Calculations on the (10-12) facet of Dy5Tl3 (P63/mcm) with r2SCAN yield an E_surf of 0.98 J/m².

With r2SCAN, we obtain for Y2Tc3Al (R-3m) a shear modulus of 50 GPa and a tensile modulus of 135 GPa.

With r2SCAN, we obtain for the (001) facet of In31RhTe16S32 (Cm) (remark: may be polar) an E_surf of 0.45 J/m².

With r2SCANh, we obtain for PbMg16Ti7O32 (C2) a magnetic moment per atom of 0.00 μ_B/atom.

Calculations on V4GaC3 (P63/mmc) with r2SCAN yield an average volume per atom of 10.3 Å³/atom.

Calculations on vanadium at the germanium position in Ag2HgGeSe2S2 (C2) with r2SCAN+rVV10, against HSE06's band edges yield a donor level below the CBM of 0.46 eV, a depth of the defect's deepest level from the nearer band edge of 0.46 eV, a defect emission peak energy of 0.36 eV and a classical carrier capture barrier ΔEb of 0.12 eV.

Calculations on NaBaYSe3 (Cmcm) with HSE06 yield an average volume per atom of 28.2 Å³/atom.

Calculations on SmCuPb (P63mc) with r2SCAN yield an average volume per atom of 23.3 Å³/atom.

With a hydrogen-like model (on r2SCAN's band mass), we obtain for the Li(i) defect in Zn2SiO4 phase IV (remark: a hydrogen-like estimate) a donor level below the CBM of 0.08 eV and a depth of the defect's deepest level from the nearer band edge of 0.08 eV.

Calculations on Fe3Rh2Ga3 (R3m) with r2SCAN yield an E_f of -0.30 eV/atom.

With BEEF-vdW, on RPBE's structures, we obtain for the (112) surface of Fe2Co5 (C2/m) an O adsorption energy (BEEF-vdW) of -0.35 eV.

Calculations on Lu12Ta3WO28 (P1) with r2SCAN yield an E_f of -3.58 eV/atom.

With the study of a defect in HSE06 (with r2SCAN's lattice and size correction), we obtain for the Mn(Mg) defect in Mg3CdS4 (P-43m) a HSE06 donor ionization energy of 3.57 eV and a HSE06-calculated depth ΔE of the deepest defect level from the closer of Ec and Ev of 0.21 eV.

Calculations on pyrochlore La2Hf2O7 (Fd-3m) with r2SCAN yield an E_f of -3.85 eV/atom.

With r2SCAN, we obtain for the (10-10) facet of NbAu2 (P6/mmm) an E_surf of 1.82 J/m².

Calculations on Mg3In (R-3m) with r2SCAN yield a density ρ of 3.51 g/cm³, a signed distance to the hull of all other phases (positive above) of -9 meV atom⁻¹, a cohesion energy of 2.00 eV/atom and an electronic density of states at the Fermi level N(EF) of 0.40 per eV per atom.

With r2SCAN+U, we obtain for Ba7BiTi20O36 (P1) an E_f of -2.99 eV/atom.

With HSE06, we obtain for Ag3AsSe3 (R3c) a calculated band gap of 1.32 eV.

Calculations on Zr4Os2N (Fd-3m) with r2SCAN yield a surface energy of the most stable facet and termination in the N-rich limit of 1.90 J/m² and a Φ (lowest-energy face, lowest-energy termination, N-rich limit) of 3.23 eV.

With G0W0 from r2SCAN, we obtain for Y6WO12 (R-3) an offset of the lowest direct bandgap above the fundamental bandgap in one-shot GW before excitonic corrections of 0.06 eV.

With r2SCAN, we obtain for the (116) facet of KBaAg2Po4 (I4mm) an E_surf of 0.34 J/m².

With r2SCAN, we obtain for PrY31Ag32 (Im-3m) (remark: 4f levels left out) a calculated band gap of 0.00 eV.

Calculations on CdAl4Sb4S (R3m) with an optimally tuned hybrid with spin-orbit coupling yield a calculated band gap of 1.42 eV.

With HSE06 with spin-orbit coupling where it matters, over all directions, we obtain for LaTaO4 (P4/nbm) a me* of 1.40 m0.

Calculations on NaTiBO4 (I-4) with r2SCAN yield an average volume per atom of 12.6 Å³/atom.

With the study of a defect (r2SCAN+rVV10, along one configuration coordinate), we obtain for the Sb(Te) defect in Ag2MgSiTe4 (I-42m) a Huang-Rhys factor of the defect of 5.1 and a room-temperature spectral width of the acceptor emission of 0.20 eV.

With r2SCAN with independent particles and HSE06's gap, where absorption reaches 1 per μm, we obtain for ZrP2O7 (Pnnm) (gap: HSE06, wavelength: 589, thickness: 500) (remark: 0.45 eV above the gap) an E(α = 1 μm⁻¹) of 6.56 eV.

Calculations on α-TeO2 with HSE06 yield a calculated minimum direct band gap of 4.21 eV, a calculated band gap including spin-orbit coupling of 4.06 eV, a density ρ of 5.75 g/cm³ and a signed distance to the hull of all other phases (positive above) of 17 meV atom⁻¹. As measured, TeO2 (P41212) has a smallest direct gap of 3.79 eV (alpha-TeO2 (paratellurite), powder, diffuse reflectance spectroscopy), a band gap of 3.58 eV (powder, 295 K, diffuse reflectance) and a density of 6 g/cm³ (paratellurite, 293 K).

Calculations on the (11-20) surface of LuMgCuAs2 (P3m1) with r2SCAN yield an E_surf of 1.01 J/m².

Calculations on MnFeTi2O6 (P1) with r2SCAN yield a bulk modulus K of 182 GPa.

With r2SCAN, we obtain for stillwellite-type SrBPO5 a density ρ of 3.75 g/cm³, a signed distance to the hull of all other phases (positive above) of -25 meV atom⁻¹ and a cohesion energy of 6.08 eV/atom. In the lab, it shows a density of 3.77 g/cm³ (trigonal, experimental density).

Calculations on RbSb2Se4 (P-1) with r2SCAN+rVV10 yield an average volume per atom of 29.9 Å³/atom.